LaTaN2O (space group Fmmm), (110) surface, 11.2 Å slab; HSEsol; calculated lowest direct bandgap 2.122 eV; vs observed: bulk LaTaN2O (alloy, Imma): band gap 2.0 eV (optical measurement)